Nb3VSe4Te4 [P3m1], +1% biaxial strain in the (10-10) plane by DFT (PBEsol) (remark: doubtful) → density of states within about 0.4 eV of the Fermi level 0.726 states/eV per atom, spin polarisation near the Fermi level -3.59 %
Sr3Ti2SnO9 [P4/mmm, No. 123] by DFT (PBE) → lattice constant a 4.006 Å, lattice constant c 11.97 Å, density 5.370 g/cm³, mean distance to the nearest neighbour 2.140 Å, shortest distance from O to its first shell of neighbours 1.941 Å, longest distance from O to its first shell of neighbours 2.092 Å
V9Ga2Sn [Pmmm, No. 47] by DFT (PBE) → lattice constant a 4.840 Å, lattice constant b 4.869 Å, lattice constant c 14.53 Å
Y3AlP4 [Pm-3m, No. 221] by PET-MAD-S 1.6 (machine-learned potential) → formation energy -1.4 eV/atom
In2O3 [Ia-3, No. 206], on the lattice of Gd2O3 by HSEsol → computed smallest direct gap 1.567 eV; vs measured: unstrained In2O3 (cubic, Ia-3): band gap = 2.8 eV (direct)
CoRuNi2Ge4 [Pm, No. 6] by DFT (PBEsol) → lattice constant a 5.553 Å, lattice constant b 3.174 Å, lattice constant c 6.078 Å, density 8.803 g/cm³, mean distance to the nearest neighbour 2.357 Å, β of the conventional cell 90.29 °
ordered In0.5Ga0.5N [P-4m2, No. 115], -1% biaxial strain in the (001) plane by SevenNet-0 (machine-learned potential) → lowest optical phonon at the zone centre (negative if imaginary) 140.0 cm⁻¹
ordered CuIn0.75Ga0.25O2 [P-3m1, No. 164] by MACE-MPA-0 (machine-learned potential) → shear modulus (Hill average) 35.36 GPa, Young's modulus (Hill average) 96.43 GPa, elastic constant C11 156.5 GPa, elastic constant C12 75.86 GPa, elastic constant C13 83.51 GPa, elastic constant C33 310.3 GPa
Pr3GaC [Pm-3m, No. 221] by DFT (PBE) → net magnetic moment 1.2 μB/atom
AsSbSeTe2 [Cm, No. 8] by PBE+D3(BJ) → formation energy -0.1 eV/atom
BiCuSeO [P4/nmm] by vdW-DF → computed band gap 0.3 eV; vs measured: optical gap = 0.8 eV (at room temperature, by diffuse reflectance, on a powder)
PdCo2 [P-6m2] by DFT (PBE) → volume 13 Å³/atom
4H-PbI2 [P63mc] by rVV10 → lattice constant a 4.606 Å, lattice constant c 13.98 Å, density 5.960 g/cm³, mean distance to the nearest neighbour 3.279 Å; vs measured: a = 4.557, c = 13.958 Å (Cd(OH)Cl type (C27)); PbI2 (P-3m1): density = 6.16 g/cm³ (specific gravity)
Fe3AlH [Pm-3m], spins alternating (111) planes by DFT (PBEsol) → net magnetic moment 0.0 μB/atom
InB3N2As2 [R3m, No. 160] by PET-OMat-S (machine-learned potential) → lowest optical phonon at the zone centre (negative if imaginary) -197.1 cm⁻¹
GaAl2As3 [P3m1, No. 156] by GW (G₀W₀@PBE) → computed band gap 1.9 eV
ZnAl2O4 spinel [Fd-3m], +1.2% biaxial strain in the (001) plane by DFT (r2SCAN) → volume 10 Å³/atom; vs measured: unstrained ZnAl2O4 (Fd-3m): volume = 9.46 Å³/atom (diffraction)
ordered Sn0.5Ge0.25Si0.25 [R3m, No. 160], -2% uniaxial strain along [0001] by DFT (PBEsol) → volume 29 Å³/atom
ordered Sn0.2Si0.8C [R3m, No. 160] by DFT (PBEsol) → hole mass (harmonic mean over directions) 0.606 m_e
α-cristobalite SiO2 [P4_12_12, No. 92], +2.4% biaxial strain in the (001) plane by non-SCC DFTB (tight binding) → energy relative to the unstrained cell 3.389 meV/atom, mean in-plane stress, positive in tension 1.629 GPa
ordered BaTi0.5Hf0.5O3 [Fm-3m, No. 225] by DFT (PBEsol) → density 7.372 g/cm³, mean distance to the nearest neighbour 2.173 Å, lattice constant a 8.133 Å, mean distance from the Hf site to its 6 nearest neighbours 2.081 Å
ordered Hf0.25Zr0.75S2 [C2/m, No. 12] by SevenNet-l3i5 (machine-learned potential) (remark: doubtful: it relaxed to a cell whose proportions differ from the given one's by over 8%) → volume 20 Å³/atom
Fe3CoS2Se2 [Pm] by DFT (LDA) → density of states within about 0.2 eV of the Fermi level 0.784 states/eV per atom
InAl2As3 [I-4m2, No. 119], on the lattice of InAl2Sb3 by DFT (PBE) → computed band gap 0.0 eV